Simulation summary

Crystal & Symmetry & Case & Theory & Remark & Theoretical band gap [eV] & expt. \\
\hline
(100)-oriented CoNiGe surface & Pmc2₁ & 9.4 Å thick & HISS & - & 0.0 & - \\
MoSSe & Pmmn & 2D sheet, number of layers: 4 & rVV10 & - & 0.8 & MoSSe (P3m1): optical gap = 1.68 eV (film, 1 layer, photoluminescence) \\
(101̄0)-oriented LaScCu₄ surface & P6/mmm & 11.0 Å thick & HSE & - & 0.0 & - \\
(110)-oriented Zr₂VN₂ surface & C2/m & 8.2 Å thick & BEEF-vdW & - & 0.0 & - \\
CsHgBrICl & P2₁/m & - & HSE12 & - & 3.5 & - \\
(001)-oriented Mn₄CuS₈ surface & F4̄3m & 9.2 Å thick & HSE & not the ground state & 0.0 & - \\
(100)-oriented Na₂TlPO₄ surface & I4̄2m & 14.1 Å thick & HSE & - & 3.4 & - \\
Sc₄Ge₂N & I4/mmm & - & r2SCAN+D3(BJ) & - & 0.0 & - \\